Calculated properties

| crystal | space group | case | method | remark | result | experiment |
|---|---|---|---|---|---|---|
| Fe₃Co₃Si₂ | R3m, #160 | - | PBEsol | - | calculated band gap 0.00 eV | - |
| Hg₅S₂Se₂Te | Imm2, #44 | - | SevenNet-l3i5 (machine-learned potential) | - | bulk modulus 42 GPa | - |
| Ca₆SnGeO₂ | P4/mmm, #123 | - | PBEsol | - | bulk modulus 62 GPa | - |
| Li₄CaSe₂I₂ | P4/mmm, #123 | - | PBE+D3 | - | formation energy -1.45 eV per atom | - |
| wurtzite zinc sulphide | P6₃mc, #186 | initially wurtzite | PBE0@PBE | - | calculated band gap 3.97 eV | band gap = 3.91 eV (2H, 2 K, gap at Gamma) |
| TiN (titanium mononitride) | - | -0.5% [001] uniaxial strain | r2SCAN | - | density of states within about 0.2 eV of the Fermi level 0.409 states/eV per atom; mean Fermi velocity 7.274 10⁵ m/s; energy relative to the unstrained cell 0.422 meV/atom; uniaxial stress, positive in tension -2.709 GPa | - |
| Na₂NiO₂ | Immm, #71 | +1% [100] uniaxial strain | r2SCAN | - | calculated band gap 1.22 eV | - |
| Hf₂ZrTiO₈ | P4̄2m, #111 | (001) plane strained biaxially by -0.5% | HSE06 | - | calculated band gap 5.19 eV | - |
| SnBiSbTe4 | - | sheet | LDA | - | lowest optical phonon at the zone centre (negative if imaginary) 31.09 cm⁻¹ | - |
| ZnCdB₄H₁₆ | Cmm2, #35 | - | LDA | doubtful: it includes the strain energy of another functional's geometry | formation energy -0.09 eV per atom | - |
| ZrTaSe₄ | - | isolated sheet, in-plane εxx = εyy = +1.6% | PBE | - | density of states within about 0.2 eV of the Fermi level 0.409 states/eV per atom | - |
| Al₄PAs₂Sb | Pmm2, #25 | - | PBEsol | - | shear modulus (Hill average) 37.21 GPa; Young's modulus (Hill average) 94.81 GPa | - |
| PdNiGe | P6₃/mmc, #194 | - | PBEsol | - | formation energy -0.27 eV per atom | - |
| IrCu₃ | Cmmm, #65 | at 4 GPa | PBEsol | - | density of states within about 0.2 eV of the Fermi level 0.538 states/eV per atom; mean Fermi velocity 5.186 10⁵ m/s | - |
| ilmenite-type nickel(II) titanate | - | - | PBE | - | calculated band gap 1.02 eV | - |
| Pb₂HfTiO₆ | R3m, #160 | - | PBEsol | - | density 9.253 g/cm³; mean distance to the nearest neighbour 2.061 Å; lattice constant a 5.696 Å | - |
| TiSSe | - | isolated sheet | HSE06 | - | calculated smallest direct gap 1.698 eV | - |
| In₂BAlN₄ | I4̄, #82 | (001) plane strained biaxially by +2% | PBEsol | - | lattice constant a 4.655 Å; lattice constant c 8.313 Å; density 5.962 g/cm³; mean distance to the nearest neighbour 1.792 Å; shortest distance from In to its first shell of neighbours 2.157 Å; longest distance from In to its first shell of neighbours 2.220 Å | - |
| Sr₃ZrTi₂O₉ | Cmmm, #65 | - | LDA | - | hole mass (harmonic mean over directions) 1.274 m_e | - |
| TaHfN₂ | P3m1, #156 | - | SevenNet-0 (machine-learned potential) | - | formation energy -1.13 eV per atom | - |
| Pb2HfZrO6 | P4/mmm | at 5 GPa | LDA | - | calculated band gap 2.34 eV | - |
| TiMo₇ | P2/m, #10 | - | EAM (force field) | - | volume 15.8 Å³ per atom | - |
| orthorhombic perovskite BTO | - | (100) plane strained biaxially by +2.4% | PBEsol | without LO-TO splitting | highest zone-center phonon frequency 553 cm⁻¹ | unstrained BaTiO3 (Amm2): highest zone-centre phonon = 532 cm⁻¹ (Raman scattering) |
| Sn₄C₃Ge | R3m, #160 | - | PET-OMat-S (machine-learned potential) | doubtful: it includes the strain energy of another functional's geometry | formation energy 0.74 eV per atom | - |
| CaFeCO₂ | P4/mmm, #123 | fixed SrFeCO₂ cell | rev-vdW-DF2 | - | net magnetic moment 0.34 μB per atom | - |
| ordered Cd₀.₅Zn₀.₅S | R3m, #160 | - | PBEsol | - | lowest optical phonon at the zone centre (negative if imaginary) 52.32 cm⁻¹ | - |
| Ba2TiPbO6 | Amm2 | +3% biaxial strain in the (001) plane, other dimensions held | SevenNet-0 (machine-learned potential) | - | energy relative to the unstrained cell 19.31 meV/atom; mean in-plane stress, positive in tension 6.217 GPa | - |
| GeSi₂N₄ | R3m, #160 | - | GFN1-xTB (tight binding) | doubtful | hole mass (harmonic mean over directions) 3.009 m_e | - |
| ordered Zr₀.₁₂₅Ti₀.₈₇₅N | P2/m, #10 | +2.4% [001] uniaxial strain | PBEsol | - | volume 9.7 Å³ per atom | - |
| Ge4SSeTe2 | - | sheet | LDA | - | electron affinity 3.95 eV | - |
| ordered In₀.₈Ga₀.₂Sb | Cm, #8 | (001) plane strained biaxially by -2.4% | PBE | - | volume 34.2 Å³ per atom | - |
| In4Se3S | P3m1 | - | PBE+D3(BJ) | - | volume 28.5 Å³ per atom | - |